PET-MAD-S 1.6 (machine-learned potential) predicts that ordered Al0.5In0.5P0.5As0.5 (space group Cm, No. 8) has an atomic volume of 24.3 Å^3/atom. r2SCAN meta-GGA predicts that a (100)-oriented film of NbO4Ti (t_film ≈ 13 Å, surface ∥ parent {110}_tet) has an electronic DOS in a window of about ±0.2 eV centered on the Fermi energy of 0.429 states/eV per atom. r2SCAN meta-GGA predicts that a NbRu2Ti(110) slab (space group P4/mmm, No. 123) (slab thickness = 8.6 Å) (remark: doubtful: it includes the strain energy of another functional's geometry) has a surface formation energy of 2.37 J m⁻². In experiments on Cl3Cr (P3212), the volume is 22.60 Å³/atom (diffraction). rVV10 predicts that rhombohedral Cl3Cr (space group R-3, No. 148) has an atomic volume of 22.3 Å^3/atom. DFT (PBE) predicts that Pb6S5Se (space group C2/m, No. 12) has a calculated minimum direct band gap of 0.484 eV. r2SCAN meta-GGA predicts that Al2GaNb12Sn (space group Fm-3, No. 202) has a mass density of 7.992 g/cm³, an avg. NN distance rNN of 2.635 Å, a lattice parameter along the a axis of 10.41 Å, an average distance d_avg from Ga to the 12 nearest atoms of 2.882 Å and an average distance d_avg from Sn to the 12 nearest atoms of 2.964 Å. DFT (PBE) gives tungsten replacing niobium in C3HfNbTa (space group I4mm, No. 107) (1 out of 5) a substitutional energy of 1.58 eV. DFT (PBEsol) gives Mg6S4SeTe (space group P3m1, No. 156) a lattice parameter along the a axis of 4.124 Å and a unit-cell edge length c of 20.14 Å.